Within r2SCAN, K4SnPbSe2Te2 in Pm is found to have a length of lattice vector a of 9.302 Å, a length of lattice vector b of 4.525 Å, a c-axis lattice parameter of 9.855 Å, a mass density of 3.675 g/cm3, an average nearest-neighbor distance ⟨d_NN⟩ of 2.967 Å and an angle β between the conventional lattice vectors a and c of 102.7 deg. Within PBEsol, Zn4SeSPo2 in I-4 is found to have an electron effective mass of 0.04 m_e. Within HSE06, CsSnCl2Br in Cm, no. 8 is found to have a speed of sound (shear waves, polycrystal) of 0.945 km s⁻¹ and a Debye temperature derived from elastic moduli of 91.91 K. Pd5CdSe in P4/mmm, no. 123 was studied in PET-MAD-S 1.6 (machine-learned potential), where its enthalpy of formation equals -0.32 eV atom⁻¹. Within HSE06, CaZrCl6 in Fm-3m, no. 225 (remark: doubtful) is found to have a hole effective mass (harmonic mean over directions) of 1.880 m_e. Within HSE06, Rh2Sb in P63/mmc is found to have an electronic DOS in a window of about ±0.2 eV centered on the Fermi energy of 0.439 states/eV per atom. Within r2SCAN, TiWN2 in I41/amd is found to have a mass density of 11.02 g/cm3, an average nearest-neighbor distance ⟨d_NN⟩ of 2.119 Å, a length of lattice vector a of 4.281 Å, a c-axis lattice parameter of 8.541 Å and an average of the 6 shortest interatomic distances from the W site of 2.146 Å. Within PET-OMat-S (machine-learned potential), Ti2Nb2Ru in R-3m, no. 166 (remark: doubtful: the cell and its end members may not have kept one structure) is found to have a mixing energy relative to Ti4Ru and Nb4Ru in the R-3m structure of 50.27 meV per atom. Experimentally, AlN (F-43m) has a smallest direct gap of 5.93 eV (film, spectroscopic ellipsometry). AlN in Fm-3m (-1.5% biaxial strain in the (111) plane, other dimensions held) was studied in HSE06, where its computed E_g^dir equals 7.708 eV. Within LDA (VWN), V5Co in P4/mmm is found to have a computed electronic band gap of 0.00 eV. In experiments on VIr (P4/mmm), the volume is 13.79 Å³/atom (diffraction). L10 VIr in P4/mmm, no. 123 was studied in r2SCAN, where its cell volume per atom equals 13.6 Å³/atom. Ti6ZnTe2 in P-62m, no. 189 was studied in PBEsol (remark: doubtful), where its ρ(300 K) equals 149.9 μΩ-cm.